Computed values

HSE06 run on Ba2BiSbO6 (R-3) finished: lattice constant a = 6.066 Å, lattice constant c = 14.70 Å, density = 7.457 g/cm³, mean distance to the nearest neighbour = 2.179 Å [experimental value: a = 6.057, c = 14.781 Å (diffraction)]
r2SCAN run on orthorhombic Ta3Rh5 (Cmmm), (001) biaxial strain, ε = +0.8% finished: lattice constant a = 7.623 Å, lattice constant b = 8.185 Å, lattice constant c = 3.918 Å, density = 14.36 g/cm³, mean distance to the nearest neighbour = 2.668 Å, shortest distance from Rh to its first shell of neighbours = 2.638 Å
r2SCAN run on tetragonal BaCrNiAs2 (I-4m2), at 12 GPa finished: lattice constant a = 3.835 Å, lattice constant c = 12.51 Å, density = 7.180 g/cm³, mean distance to the nearest neighbour = 2.530 Å, shortest distance from Ni to its first shell of neighbours = 2.353 Å, longest distance from Ni to its first shell of neighbours = 2.353 Å
r2SCAN run on tetragonal ScTi2Fe3 (P4/mmm) finished: lattice constant a = 2.976 Å, lattice constant c = 9.035 Å, density = 6.397 g/cm³, mean distance to the nearest neighbour = 2.549 Å, mean distance from Ti to its 8 nearest neighbours = 2.541 Å
HSE06 run on orthorhombic GaAlB2P4 (Amm2), (001) biaxial strain, ε = -3% finished: lattice constant a = 3.378 Å, lattice constant b = 6.751 Å, lattice constant c = 10.55 Å, density = 3.344 g/cm³, mean distance to the nearest neighbour = 2.079 Å, shortest distance from P to its first shell of neighbours = 2.009 Å
r2SCAN run on Ruddlesden-Popper barium orthostannate (I4/mmm), (001) biaxial strain, ε = -1.6% finished: lattice constant a = 4.092 Å, lattice constant c = 13.47 Å, density = 6.733 g/cm³, mean distance to the nearest neighbour = 2.236 Å, shortest distance from O to its first shell of neighbours = 2.046 Å, longest distance from O to its first shell of neighbours = 2.085 Å [experimental value: Ba2SnO4 (I4/mmm): density = 6.4 g/cm³ (nanostructure, experimental, nanocrystalline powder, hydrostatic in toluene); unstrained Ba2SnO4 (I4/mmm): a = 4.13, c = 13.27 Å]
r2SCAN run on orthorhombic WTiSiGe (Pmm2) finished: lattice constant a = 3.149 Å, lattice constant b = 7.885 Å, lattice constant c = 4.896 Å, density = 9.080 g/cm³, mean distance to the nearest neighbour = 2.593 Å
r2SCAN run on rhombohedral SnSi6C2Ge5 (R3m) finished: lattice constant a = 3.764 Å, lattice constant c = 64.76 Å, density = 4.229 g/cm³, mean distance to the nearest neighbour = 2.202 Å
HSE06 run on tetragonal BaLaS2F (P4/nmm) finished: lattice constant a = 4.216 Å, lattice constant c = 14.69 Å, density = 4.571 g/cm³, mean distance to the nearest neighbour = 2.691 Å
r2SCAN run on 2H-aluminium phosphide finished: lattice constant a = 3.862 Å, lattice constant c = 6.346 Å, density = 2.348 g/cm³, mean distance to the nearest neighbour = 2.367 Å, shortest distance from Al to its first shell of neighbours = 2.367 Å, longest distance from Al to its first shell of neighbours = 2.377 Å [experimental value: AlP (cubic, F-43m): density = 2.4 g/cm³ (300 K)]
HSE06 run on In2GaN3 (Pm) finished: lattice constant a = 5.919 Å, lattice constant b = 3.400 Å, lattice constant c = 8.356 Å, density = 6.742 g/cm³, mean distance to the nearest neighbour = 2.034 Å, β of the conventional cell = 90.29 °
r2SCAN run on rhombohedral Si5CGe4 (R3m), uniaxial [0001] strain of -3% finished: lattice constant a = 3.798 Å, lattice constant c = 44.98 Å, density = 3.928 g/cm³, mean distance to the nearest neighbour = 2.235 Å, shortest distance from Ge to its first shell of neighbours = 2.332 Å, longest distance from Ge to its first shell of neighbours = 2.347 Å